Calculated properties

r²SCAN gives Zn_i^{0} in CdZn5SSe5 [Cm] (periodic cell with 36 atoms) a computed max. energy gap near EF of 0.562 eV and a computed E_gap (HOMO-LUMO) of 0.212 eV.
MACE-MPA-0 (machine-learned potential) predicts that Hf_Pd^{0} (site 3 of 4) in LaHf2Pd9 [P4/mmm] (24-atom supercell, elemental reference states) has a defect formation enthalpy ΔHf of 1.9 eV.
r2SCAN+D3(BJ)+SOC gives NbIrIn [P-62m] a DOS within ~0.2 eV of EF of 0.413 states/eV per atom.
mBEEF gives Hg substituting for In (site 3 of 3) in YIn6GaN8 [P-42m] (1 in 12) a net spin magnetic moment per cell of 1 Bohr magnetons and a maximum local spin moment of 0.152 Bohr magnetons.
PBEsol gives Sb_Se in K2Sc2Bi2Se [I4/mmm] (1/5 substitution) a substitutional energy of 2.7 eV.
PBEsol predicts that Te_Sb in ordered InP0.75Sb0.25 [Amm2] (1/4 substitution) has a substitutional energy of 0.1 eV.
r2SCAN+SOC gives Al_Co^{0} in TaCoAl2 [P4/mmm] (periodic cell with 32 atoms) a DOS within ~0.4 eV of EF of 0.356 states/eV per atom, a net spin magnetic moment per cell of 3.52 Bohr magnetons, a maximum local spin moment of 0.823 Bohr magnetons and a maximum on-site orbital magnetic moment (absolute value) of 0.023 Bohr magnetons.
HSE06 predicts that Si_Al in ZrNbAlC [P-3m1] (1/8 substitution) has a DOS within ~0.4 eV of EF of 0.291 states/eV per atom.
LDA gives RbI3(001) surface [Pnma] (14.7 Å thick film) an electron affinity of 4.3 eV.
PBEsol predicts that a neutral Th vacancy in Na2ThAs2 [P-3m1] (45-atom cell) (remark: doubtful: the cell isn't fully relaxed) has a computed max. energy gap near EF of 1.187 eV and a computed E_gap (HOMO-LUMO) of 0.000 eV.
r²SCAN predicts that the (100) surface of Mg2ScZn [I4/mmm] (9.0 Å film) has an avg. NN distance rNN of 2.855 Å, a distance between the top and bottom atomic planes of the slab of 6.913 Å and a shortest interatomic distance d_min of 2.747 Å.
HSE06 gives Re_Ta in Ba2BiTaO6 [R-3] (1/4 substitution) (remark: doubtful) a computed max. energy gap near EF of 1.322 eV. In the lab, Ba2BiTaO6 (R-3) shows a band gap of 3.2 eV (film, 40 nm, optical absorption).
PET-OMAD-S (machine-learned potential) gives ordered InP0.2As0.2Sb0.6(010) surface [Imm2] (4.5 Å thick film) a specific surface energy of 0.4 J m⁻².
r²SCAN predicts that Ag2PbMnCl6 [R-3] has a volume per atom of 26 Å3/atom.
r2SCAN+SOC predicts that Sn2GeSi [P63mc] has a DOS within ~0.4 eV of EF of 0.190 states/eV per atom.
PBEsol predicts that V_C^{0} (site 1 of 2) in Ti5C3P2 [R-3m] (periodic cell with 40 atoms) has a DOS within ~0.4 eV of EF of 0.450 states/eV per atom.